Simulation summary

1. H2MnO2 [C2/m], -2% biaxial strain in the (001) plane: rev-vdW-DF2 magnetization M 0.00 μB/atom
2. C₁₆H₈N₂ [P1̄, no. 2], at 2 gigapascals: DD-PBE0 computed energy gap 2.72 eV
3. Hf₄N₈SnZr [Amm2, no. 38]: r2SCAN longest center-to-vertex distance in the Sn coordination polyhedron 2.371 Å
4. YSc2O3 [P-3m1]: MACE-MPA-0 (machine-learned potential) (remark: without LO-TO splitting) highest phonon wavenumber at q = 0 (without LO–TO splitting) 368 1/cm
5. Zr2VSb [P4/mmm]: PET-OMat-S (machine-learned potential) C44 24.40 GPa, Poisson's ratio ν_H in the Hill approximation 0.343, isotropic aggregate V_P 4.707 km/s, polycrystalline transverse sound velocity 2.301 km/s, Debye temperature from elastic constants 282.3 K
6. Sc6Sn2O [P-3m1]: PBEsol formation energy per atom -1.15 eV atom⁻¹
7. C₂SeSn₄Te [P6̄m2, no. 187], at 6 gigapascals: r²SCAN+SOC (remark: doubtful) near-Fermi-level density of states (DOS, window half-width ≈ 0.2 eV) 0.360 states/eV per atom
8. CoGeW [Pnma, no. 62]: PBEsol atomic volume 13.1 Å^3/atom
9. AgAlCoTa [F4̄3m, no. 216], in the TaRuAgAl lattice: PBEsol magnetization M 0.00 μB/atom
10. LuYTl6 [P4/mmm]: PET-OMAD-S (machine-learned potential) formation energy per atom -0.25 eV atom⁻¹
11. hcp Ni [P6₃/mmc, no. 194], +1.5% [0001] uniaxial strain: MEAM (force field) atomic volume 11.0 Å^3/atom; vs experiment: unstrained Ni (Fm-3m): volume = 10.94 Å³/atom (diffraction)
12. H₂I₄LaSc [C2/m, no. 12]: PET-OMat-S+D3(BJ) (machine-learned potential) atomic volume 25.8 Å^3/atom
13. C₄HN₅ [P2₁/c, no. 14]: HISS computed energy gap 5.64 eV
14. CP₄Si₂ [Aea2, no. 41]: r2SCAN atomic volume 21.0 Å^3/atom
15. Co₂MgNb [Fm3̄m, no. 225]: LDA (remark: doubtful) formation energy per atom -0.11 eV atom⁻¹
16. GeSnTe₃ [P3̄1m, no. 162], -3% (0001) biaxial strain: HSE06 near-Fermi-level density of states (DOS, window half-width ≈ 0.2 eV) 0.247 states/eV per atom
17. CaFeO₂ [P4/mmm, no. 123]: rMS-RPBEl atomic volume 12.6 Å^3/atom; vs experiment: volume = 12.69 Å³/atom (diffraction)
18. CaN₂Zr [Imma, no. 74]: r2SCAN crystal density 5.044 g/cc, ⟨d_NN⟩ 2.295 Å, a-axis lattice constant 6.616 Å, b-axis length 9.470 Å, length of lattice vector c 6.697 Å
19. C₁₂H₁₂Br₂Cl₂CuN₂ [P1̄, no. 2]: r²SCAN+D3(BJ) largest local magnetic moment (spin contribution) 0.544 Bohr magnetons
20. In3Al3PSb5 [Pmm2], on the lattice of In3Ga3PSb5: r2SCAN (remark: doubtful) real refractive index (193 nm) 0.621
21. GeSbTe₃ [R3m, no. 160]: SCAN computed energy gap 0.00 eV
22. AlNaSe₂ [I4̄2d, no. 122]: DD-PBE0 computed minimum direct band gap 4.248 eV
23. thoreaulite (O₆SnTa₂), -3% (010) biaxial strain: PET-OMAD-S (machine-learned potential) atomic volume 12.4 Å^3/atom; vs experiment: unstrained O6SnTa2 (Cc): volume = 12.85 Å³/atom (diffraction)
24. Se₆Ti₂Zr [P3̄1m, no. 162], in the ZrSn₂Se₆ lattice: HSE06+D3(BJ) computed minimum direct band gap 1.120 eV